Relaxed structures from a DFT study of 3C-SiC (F-43m) with S on 6.25% of the Si sites (3.0×10²¹ cm⁻³); periodic array of neutral dopants, at the undoped r2SCAN lattice

They can include metastable forms, forms that only their symmetry keeps from distorting, and reference structures, such as a clean host or a free molecule. Many lattices were held, and may come from another functional.

A doped cell (Si15C16S), relaxed in r2SCAN on the undoped crystal's lattice:
{"group": "R3m", "cell": {"a": 12.323, "c": 7.546}, "sites": [["C", "3a", 0, 0, 0.7358], ["C", "9b", 0.0002, 0.5001, 0.7508], ["C", "9b", 0.0846, 0.1692, 0.417], ["C", "9b", 0.1691, 0.0846, 0.0876], ["C", "18c", 0.0012, 0.2507, 0.7492], ["S", "3a", 0, 0, 0.0727], ["Si", "9b", 0.0818, 0.1635, 0.6673], ["Si", "9b", 0.1652, 0.0826, 0.3392], ["Si", "9b", 0.1668, 0.3336, 0.3343], ["Si", "18c", 0.0017, 0.2519, 0.9968]]}

A doped cell (Si15C16S), relaxed in r2SCAN on the undoped crystal's lattice:
{"group": "I-43m", "cell": {"a": 8.713}, "sites": [["C", "8c", 0.1211, 0.1211, 0.1211], ["C", "24g", 0.1247, 0.374, 0.374], ["S", "2a", 0, 0, 0], ["Si", "6b", 0, 0, 0.5], ["Si", "24g", 0.0035, 0.2509, 0.7491]]}
